Hf3Ge2 (P4/mbm) was studied in HSEsol+SOC, where its calculated band-gap energy equals 0.00 eV. When it is measured, the band gap is 0 eV (metallic, no gap). intermetallic CrFe2Al (F-43m) was studied in SCAN, where its calculated band-gap energy equals 0.00 eV. Within r²SCANh, calcium zirconium nitride (CaZrN2) (P4/nmm) is found to have a calculated band-gap energy of 2.61 eV. ordered Sc0.2Al0.4Ga0.4N (I-4m2) (ε_biax = -1% in the (001) plane) was studied in HSE06, where its calculated band-gap energy equals 3.65 eV. Within vdW-DF-cx, intermetallic Mn5Pt (P-62m) is found to have a calculated band-gap energy of 0.00 eV. Cs2Au2HfSe4 (C222) was studied in DD-RSH-CAM, where its calculated band-gap energy equals 2.36 eV. Within rSCAN, intermetallic Ti3Sn (Pm-3m) (lattice parameters set to Sc3Sn values) is found to have a calculated band-gap energy of 0.00 eV. Within DD-RSH-CAM, aluminum titanium oxide (Al4Ti3O12) (R-3) is found to have a calculated band-gap energy of 5.54 eV. Within r²SCAN, intermetallic Au12Zn3Cu (Im-3m) is found to have a calculated band-gap energy of 0.00 eV. Within HSE06, titanium platinum nickel silicide (Ti3Pt2NiSi3) (P3m1) (under uniaxial strain of -2% in the [11-20] direction) is found to have a calculated band-gap energy of 1.24 eV. vanadium(IV) oxide (C2/m) (lattice parameters set to MnO2 values) was studied in PBEsol, where its calculated band-gap energy equals 0.00 eV. Experimentally, unstrained VO2 (monoclinic, P21/c) has an optical gap of 0.62 eV (semiconducting phase, just below the 340 K transition, optical measurements). Au2 Co1 O2 Se2 Sr2 (I4/mmm) was studied in LDA, where its calculated band-gap energy equals 0.00 eV. Within LDA, rhombohedral trinickel carbide is found to have a calculated band-gap energy of 0.00 eV. AgAu2Pb (Cmc21) (-1.5% biaxial strain in the (100) plane) was studied in HSE06, where its calculated band-gap energy equals 0.00 eV. Within HSE06, rubidium sodium rhodium fluoride (RbNaRhF6) (P312) (remark: doubtful) is found to have a calculated band-gap energy of 2.32 eV. Within PBEsol+D3(BJ), As2 Au1 In3 Se2 (P-4m2) is found to have a calculated band-gap energy of 0.00 eV. Se1 Sn1 Te5 Zn5 (Cm) was studied in HSE06, where its calculated band-gap energy equals 1.21 eV. strontium silver telluride (SrAg2Te2) (C2/c) was studied in evGW0@r²SCAN, where its calculated band-gap energy equals 1.99 eV. Within HSE06, C3 O1 Ti4 (Cmmm) is found to have a calculated band-gap energy of 0.00 eV. Au2 C2 N2 O1 S1 (Pm) (lattice parameters set to Ag2N2C2SO values) was studied in HSE06+D3(BJ), where its calculated band-gap energy equals 2.84 eV. C6N6O3 (P21) (+2.25% biaxial strain in the (001) plane) was studied in r²SCANh, where its calculated band-gap energy equals 3.62 eV. C18H8N4O2 (C2/m) was studied in r²SCAN+D3(BJ), where its calculated band-gap energy equals 1.71 eV. Within r²SCAN, intermetallic YNi2Ga (P63/mmc) (ε_biax = -4.5% in the (0001) plane) is found to have a calculated band-gap energy of 0.00 eV. ordered Ni3In0.5Al0.25Ga0.25 (I4/mmm) ((001) biaxial strain, ε∥ = -2.4%, ε⊥ = 0) was studied in PBEsol, where its calculated band-gap energy equals 0.00 eV. ordered Sc0.5Al2.5BN4 (P3m1) was studied in HSE06, where its calculated band-gap energy equals 3.45 eV. Within MS2, tetraiodomethane (Cmc21) is found to have a calculated band-gap energy of 1.99 eV. intermetallic ScAu4Sn (F-43m) was studied in r²SCAN, where its calculated band-gap energy equals 0.00 eV. sodium tetrathioarsenate (Pmn21) was studied in HSE06, where its calculated band-gap energy equals 3.51 eV. Within HSE06, intermetallic V2MoNi (P4/mmm) (pressurized to 6 GPa) is found to have a calculated band-gap energy of 0.00 eV. barium niobium iron sulfide (Ba3NbFe2S9) (P-3m1) (pressurized to 0.5 GPa) was studied in HSE06, where its calculated band-gap energy equals 0.00 eV. Within B1WC, ordered SnS0.5Se0.5Te (P2) is found to have a calculated band-gap energy of 1.26 eV. Within HSE06, Al2 Ga2 N1 P3 (P3m1) (under uniaxial strain of -1.5% in the [0001] direction) is found to have a calculated band-gap energy of 1.01 eV.